{"compound": "tetragonal ScRhAl5 (102)", "space_group": "#123", "method": "DFT (r2SCAN)", "work function φ [eV]": 4.3}
{"compound": "CaPtF6", "space_group": "R-3", "system": "gap: HSE06, wavelength: 589, thickness: 500", "method": "r²SCAN with independent particles and HSE06's gap, where absorption reaches 1 per μm", "optical absorption edge taken at α = 1 μm⁻¹ [eV]": 5.04}
{"compound": "Hf2Fe7", "space_group": "C2/m", "method": "DFT (r2SCAN)", "ρ_calc [g/cm³]": 10.07, "energy above the lowest-energy combination of other phases [meV/atom]": 32, "cohesive energy (E_coh) [eV atom⁻¹]": 5.18, "DOS at EF [per eV per atom]": 0.54}
{"compound": "trigonal Ba24Zr5RuO36", "space_group": "#147", "method": "DFT (r2SCAN)", "shear modulus [GPa]": 39, "modulus of elasticity in tension [GPa]": 102}
{"compound": "Cu3Ti-type Cu3Sn", "method": "r²SCAN+rVV10", "shear modulus [GPa]": 48, "modulus of elasticity in tension [GPa]": 129, "lab value": "shear modulus 46.7 GPa (ultrasonic pulse-echo), Young's modulus 108.3 GPa (293 K, static compression test)"}
{"compound": "orthorhombic Ag2HgSiO4", "space_group": "#42", "method": "DFT (r2SCAN)", "ρ_calc [g/cm³]": 7.34, "energy above the lowest-energy combination of other phases [meV/atom]": 81, "cohesive energy (E_coh) [eV atom⁻¹]": 3.98}
{"compound": "Ni2As", "space_group": "Cmc21", "method": "DFT (r2SCAN)", "remark": "with most of the surface rearranged", "degree of elongation of the equilibrium particle shape": 1.13, "equilibrium morphology flatness": 1.26, "fractional area of the dominant set of symmetry-equivalent faces on the Wulff polyhedron [%]": 21, "⟨γ⟩_Wulff [J/m^2]": 1.246, "E_form (5 nm NP) [eV atom⁻¹]": -0.118, "Wadell sphericity of the Wulff polyhedron": 0.93}
{"compound": "tetragonal MgZn3Te4", "space_group": "#121", "method": "DD-RSH-CAM with spin-orbit coupling", "calculated energy gap [eV]": 2.7, "lab value": "MgZn3Te4 (alloy, F-43m): band gap 2.4 eV (UV-vis-NIR transmittance)"}
{"compound": "rhombohedral Pu2PCl2", "space_group": "#166", "method": "r²SCAN+rVV10", "shear modulus [GPa]": 17, "modulus of elasticity in tension [GPa]": 43}
{"compound": "monoclinic Hg12Cd11BeO24 (33-2)", "space_group": "#12", "method": "DFT (r2SCAN)", "valence band maximum below the vacuum level [eV]": 5.4}
{"compound": "tetragonal WCr2 (110)", "space_group": "#139", "method": "DFT (r2SCAN)", "work function φ [eV]": 4.8}
{"compound": "Cu2InBS4", "space_group": "I-4", "method": "r²SCAN, without spin-orbit coupling, over all directions", "electron effective mass m* [m₀]": 0.24}
{"compound": "InGaN2", "space_group": "Pmc21", "system": "interstitial Se", "method": "DFT (r2SCAN)", "binding energy for single-Se insertion [eV]": -4.13, "ΔV_rel(Se_i) [Å3]": 24.7, "Se-induced change in net cell magnetic moment (one atom added) [Bohr magnetons]": 0.00}
{"compound": "Ti2GeN", "space_group": "P63/mmc", "system": "(10-12) surface", "method": "DFT (r2SCAN)", "E_surf [J/m^2]": 1.8}
{"compound": "monoclinic Sc5Se5S2", "space_group": "#12", "method": "DFT (r2SCAN)", "degree of elongation of the equilibrium particle shape": 1.06, "equilibrium morphology flatness": 1.18, "fractional area of the dominant set of symmetry-equivalent faces on the Wulff polyhedron [%]": 49, "⟨γ⟩_Wulff [J/m^2]": 0.527, "E_form (5 nm NP) [eV atom⁻¹]": -1.873, "Wadell sphericity of the Wulff polyhedron": 0.87}
{"compound": "monoclinic Hg3TeSe2 (22-1)", "space_group": "#9", "method": "r²SCAN+rVV10", "E_surf [J/m^2]": 0.3}